{"compound": "scheelite-type calcium molybdate", "space_group": "I41/a", "observed": "band gap 4.5 eV (tetragonal scheelite, single crystal, optical absorption)", "method": "DFT-HSE06", "calculated E_g [eV]": 5.07}
{"compound": "In3GaP4", "space_group": "Pmm2", "observed": "In0.75Ga0.25P (P63mc): band gap 1.6 eV (nanostructure, 10 K, photoluminescence assigned to band-to-band emission)", "method": "DFT-HSE06", "calculated E_g [eV]": 1.57}
{"compound": "Sc4AgZn", "space_group": "P4/mmm", "method": "DFT (LDA)", "calculated E_g [eV]": 0.00}
{"compound": "RbBrF", "space_group": "I4/mmm", "method": "DSH", "calculated E_g [eV]": 5.89}
{"compound": "In4AlAs5", "space_group": "I-4", "method": "DD-r2SCANH", "calculated E_g [eV]": 0.94}
{"compound": "2H-YCuO2", "observed": "YCuO2 (phase not stated): optical gap 3.5 eV", "method": "LDA (VWN)", "calculated E_g [eV]": 2.67}
{"compound": "Cs3KAu2P2", "space_group": "Pm", "method": "DFT-HSE06", "calculated E_g [eV]": 1.40}
{"compound": "MgInAlO4", "space_group": "R3m", "method": "MS0", "calculated E_g [eV]": 3.20}
{"compound": "NbC", "space_group": "Pm-3m", "observed": "NbC (phase not stated): band gap 0 eV (a metal, no gap)", "method": "DFT-HSE06", "calculated E_g [eV]": 0.00}
{"compound": "InGa2BP4", "space_group": "R3m", "method": "HSE03+SOC", "calculated E_g [eV]": 0.65}
{"compound": "Al4NAs2Sb", "space_group": "I-4", "method": "DFT-HSE06", "calculated E_g [eV]": 0.68}
{"compound": "HfZr2TiO8", "space_group": "Cmm2", "method": "DFT-r2SCAN", "calculated E_g [eV]": 3.00}